First-principles data

With PET-OMat-S (machine-learned potential), we obtain for Cd3Mg2Se3TeS (Cm) a Hill-averaged shear modulus G_H of 15.85 GPa, an isotropic Young's modulus in the Voigt–Reuss–Hill (VRH) scheme of 42.39 GPa, a Poisson's ratio ν_H in the Hill approximation of 0.337, a longitudinal wave speed c_L in a polycrystal of 3.794 km/s, a transverse wave speed c_T in a polycrystalline solid of 1.882 km/s and a θ_D from elastic constants of 204.6 K.
Calculations on SO2 (Aea2) with TM yield a directionally averaged hole effective mass (harmonic mean) of 2.183 m_0.
With WC, we obtain for CoPTe (P213) a ΔE_f of -0.39 eV atom⁻¹.
Calculations on FePtF6 (P-31c) (in the ferromagnetic phase) with HSE06 hybrid DFT yield a computed band gap E_g of 0.00 eV.
Calculations on Ru5CuAl6 (Cmmm) with r2SCAN meta-GGA yield a mean atomic volume of 13.2 Å³/atom.
With HSE06 hybrid DFT, we obtain for Al5P2As2Sb (C2) (on the lattice of Ga5P2As2Sb) a computed band gap E_g of 1.92 eV.
Calculations on CoCu5Ni2 (I4/mmm) with r2SCAN meta-GGA yield a net magnetization of 0.27 μ_B/atom.
Calculations on SrNiPb3 (I4mm) with DFT (PBEsol) yield a computed band gap E_g of 0.00 eV.
With PET-OMAD-S (machine-learned potential), we obtain for K2InAsI6 (R3) a mean atomic volume of 40.7 Å³/atom.
Calculations on CaYSe2 (Imma) with r2SCAN meta-GGA yield a density of states within about 0.4 eV of the Fermi energy of 0.317 states/eV per atom and a total energy with respect to the P4/mmm-ordered phase of -1.272 meV per atom.
Calculations on orthorhombic MnCoSi with TM yield a computed band gap E_g of 0.00 eV.
Calculations on Cs2PbHgCl6 (Fm-3m) (-2.4% uniaxial strain parallel to [111]) with r2SCAN meta-GGA yield a mean atomic volume of 32.9 Å³/atom.
Calculations on NbGeO4 (I-4) with DFT (PBEsol) (remark: without LO-TO splitting) yield a highest-frequency Γ mode without LO–TO splitting of 701 cm⁻¹.
Calculations on InGa2Al3N6 (P3m1) with r2SCAN meta-GGA yield a Hill-averaged shear modulus G_H of 105.8 GPa, an isotropic Young's modulus in the Voigt–Reuss–Hill (VRH) scheme of 268.0 GPa, an elastic stiffness c11 of 343.8 GPa, an elastic stiffness c12 of 124.4 GPa and an elastic stiffness c13 of 99.40 GPa.
With WC, we obtain for δ-Ni2Al3 a density of states within about 0.2 eV of the Fermi energy of 0.260 states/eV per atom.
With SevenNet-0 (machine-learned potential), we obtain for KNaCu2C4 (P4/mmm) a Hill-averaged shear modulus G_H of 18.52 GPa, an isotropic Young's modulus in the Voigt–Reuss–Hill (VRH) scheme of 47.92 GPa, an elastic stiffness c11 of 33.90 GPa, an elastic stiffness c12 of 17.18 GPa, an elastic stiffness c13 of -6.65 GPa and an elastic stiffness c33 of 413.3 GPa.
With DFT (PBEsol), we obtain for Ta5NbS8 (Pm) (pressurized to 4.5 GPa) a density of states within about 0.4 eV of the Fermi energy of 0.354 states/eV per atom.
With optB88-vdW, we obtain for MnFePdNi (P2/m) (remark: not the ground state) a net magnetization of 1.80 μ_B/atom.
Calculations on CaAuBi (P63mc) ((0001) in-plane biaxial strain of +3%) with r2SCAN meta-GGA yield a strain perpendicular to the (0001) plane of -2.027 %.
Calculations on Mo2Cu3 (P4/nmm) with PET-OMat-S (machine-learned potential) yield a Hill-averaged shear modulus G_H of 22.47 GPa, an isotropic Young's modulus in the Voigt–Reuss–Hill (VRH) scheme of 64.65 GPa, an elastic stiffness c11 of 290.1 GPa, an elastic stiffness c12 of 122.2 GPa, an elastic stiffness c13 of 144.7 GPa and an elastic stiffness c33 of 200.3 GPa.
With r2SCAN+rVV10, we obtain for 2H-NbS2 (P63/mmc) (+1% uniaxial strain parallel to [11-20]) a density of states within about 0.2 eV of the Fermi energy of 0.893 states/eV per atom.
Calculations on Ge5Si8C (R3m) with DFT (PBEsol) yield a mean atomic volume of 19.6 Å³/atom.
Calculations on CsCl-type CoSi (Pm-3m) (+1.6% uniaxial strain along [001]) with r2SCAN meta-GGA yield a mean atomic volume of 10.6 Å³/atom.
With AM05, we obtain for VMoCo8 (P4/m) (remark: doubtful: it includes the strain energy of another functional's geometry) a ΔE_f of 0.01 eV atom⁻¹.
Calculations on BaBi2Se6 (P-31m) with r2SCAN meta-GGA yield a ΔE_f of -0.52 eV atom⁻¹.
Calculations on SrGaSiH (P3m1) ((10-10) in-plane biaxial strain of -1.2%) with rev-vdW-DF2 yield a mean atomic volume of 18.2 Å³/atom. Measurements on unstrained SrGaSiH (P3m1) find a volume of 19.00 Å³/atom (diffraction).
Calculations on SrTlO6Br (P312) with optB88-vdW yield a Hill-averaged shear modulus G_H of 27.66 GPa, an isotropic Young's modulus in the Voigt–Reuss–Hill (VRH) scheme of 74.14 GPa, an elastic stiffness c11 of 147.7 GPa, an elastic stiffness c12 of 94.75 GPa and an elastic stiffness c13 of 44.22 GPa.
With r2SCAN meta-GGA, we obtain for HfZrCN (P4mm) a mean atomic volume of 12.3 Å³/atom.
Calculations on TlSnGaF6 (P3) with rev-vdW-DF2 yield a computed lowest direct band-gap energy E_dir of 4.226 eV.
Calculations on Ba2SrRuSe6 (R-3) with DFT (PBEsol) yield a net magnetization of 0.21 μ_B/atom.
Calculations on Ni4Al (I4/m) with DFT-LDA (remark: doubtful: it includes the strain energy of another functional's geometry) yield a ΔE_f of -0.33 eV atom⁻¹.
Calculations on Rb2HfClBr5 (I4mm) with HSE06 hybrid DFT yield a ρ_calc of 4.128 g/cm³, an average distance from each atom to its closest neighbor of 2.834 Å, a unit-cell edge length a of 7.676 Å, a lattice constant c of 10.71 Å and a ⟨d_NN⟩ (Hf site, 6-fold coordination) of 2.577 Å.